First-principles data

According to RPBE, B2NP [P3m1, #156] (under +5.4% shear between [11-20] and [1-100]) (remark: doubtful: so small a gap may close between the k-points) has a theoretical band gap Eg of 0.07 eV.

Experiment gives Nb3Al (Pm-3n) a band gap of 0 eV (a metal, no gap). According to PBEsol, triniobium aluminide (Nb3Al) [Immm, #71] has a theoretical band gap Eg of 0.00 eV.

In experiments on CsCl (Pm-3m), the band gap is 8.1 eV. At the PBE0 level, rock-salt cesium chloride [Fm-3m, #225] shows a theoretical band gap Eg of 7.04 eV.

According to HSE06@PBE, calcite calcium carbonate [R-3c, #167] has a theoretical band gap Eg of 7.22 eV.

According to BLYP, AgAlNi [I4mm, #107] (lattice fixed to that of NiCuAl) has a theoretical band gap Eg of 0.00 eV.

At the PBEsol+SOC level, ZrSiC2 [R3m] (+1.5% uniaxial strain along [0001]) shows a theoretical band gap Eg of 0.86 eV.

When CaS (Fm-3m) is measured, the band gap is 4.52 eV (cubic, single crystal, indirect, optical absorption). According to PBE, rock-salt CaS [Fm-3m] has a theoretical band gap Eg of 2.29 eV.

In experiments on Zn (P63/mmc), the band gap is 0 eV (a metal, no gap). At the MS2 level, hcp Zn [P63/mmc] shows a theoretical band gap Eg of 0.00 eV.

At the revPBE level, AlCuNi [I4mm, #107] shows a theoretical band gap Eg of 0.00 eV.

At the PBEsol level, Zn3CdTe4 [P-43m] shows a theoretical band gap Eg of 1.01 eV.

At the HSE06 level, CuAu-ordered GaAlAs2 [P-4m2] (+1.2% biaxial strain in the (110) plane) shows a theoretical band gap Eg of 1.71 eV.

When BP (F-43m) at ambient pressure is measured, the band gap is 2.2 eV (powder, optical spectroscopy). According to GW (G₀W₀@PBE), zinc-blende BP [F-43m] (at 20 GPa) has a theoretical band gap Eg of 1.79 eV.

When HfSe2 (P-3m1) is measured, the band gap is 1.0 eV (295 K, scanning tunnelling spectroscopy). According to PBEsol, hafnium diselenide (HfSe2) [P21/c, #14] (remark: doubtful) has a theoretical band gap Eg of 0.36 eV.

In the lab, ZnTe (F-43m) shows a band gap of 2.39 eV (2 K). According to LDA, zinc telluride (ZnTe) [R3m, #160] has a theoretical band gap Eg of 1.38 eV.

In the lab, unstrained Al (Fm-3m) shows a band gap of 0 eV (a metal, no gap). At the RPBE level, aluminum (Al) [Fm-3m, #225] (under uniaxial strain of +0.5% in the [110] direction) shows a theoretical band gap Eg of 0.00 eV.

According to r2SCAN, Al2IrLi [Fm-3m, #225] has a theoretical band gap Eg of 0.00 eV.

As measured, unstrained AuIn2 (Fm-3m) has a band gap of 0 eV (a metal, no gap). According to PBEsol, fluorite-type AuIn2 (-3% (001) biaxial strain) has a theoretical band gap Eg of 0.00 eV.

Experiment gives unstrained SrSe (NaCl type, Fm-3m) an optical gap of 3.73 eV (300 K, absorption edge). At the LDA level, rock-salt strontium selenide (under +6.75% shear between [001] and [110]) shows a theoretical band gap Eg of 1.72 eV.

At the PBE level, MgSe2Zn [R-3m, #166] (under +2.25% shear between [11-20] and [0001]) shows a theoretical band gap Eg of 0.34 eV.

According to GW (G₀W₀@PBE), CdS2Zn [P-4m2, #115] has a theoretical band gap Eg of 2.30 eV.

Experiment gives BaF2 (Fm-3m) a band gap of 10.5 eV. According to rSCAN, cubic barium fluoride has a theoretical band gap Eg of 7.33 eV.

According to LDA (VWN), GaN3Sc2 [I4/mmm, #139] has a theoretical band gap Eg of 0.34 eV.

At the LDA level, AuCaSb [F-43m, #216] (lattice fixed to that of CaAuBi) shows a theoretical band gap Eg of 0.00 eV.

Measurements on AlAs (F-43m) find a band gap of 2.16 eV (298 K). At the WC level, zinc-blende aluminum arsenide shows a theoretical band gap Eg of 1.34 eV.

When unstrained NaF (NaCl structure, Fm-3m) is measured, the band gap is 11.6 eV. According to GW (G₀W₀@PBE), rock-salt sodium fluoride [Fm-3m, #225] (+1% (001) biaxial strain) has a theoretical band gap Eg of 10.46 eV.

As measured, RuSe2 (Pa-3) at ambient pressure has a band gap of 0.76 eV (single crystal, optical absorption). At the HSE06@PBE level, ruthenium diselenide (RuSe2) [Pa-3, #205] (at p = 4.5 GPa) shows a theoretical band gap Eg of 0.95 eV.

According to HSE06@PBE, AsB2Sb [P-4m2, #115] has a theoretical band gap Eg of 1.40 eV.

According to HSEsol, 3R-copper indium oxide (at p = 6 GPa) has a theoretical band gap Eg of 1.89 eV.

Experimentally, KF (Fm-3m) has a band gap of 10.7 eV (rocksalt). At the LDA level, KF [Fm-3m] shows a theoretical band gap Eg of 6.32 eV.

At the HSE06@PBE level, BeCd3Te4 [P-43m, #215] shows a theoretical band gap Eg of 2.03 eV.

At the GW (G₀W₀@PBE) level, BGaNP [P3m1, #156] shows a theoretical band gap Eg of 1.52 eV.

According to HSE03, ScF3 [Pm-3m] has a theoretical band gap Eg of 8.43 eV.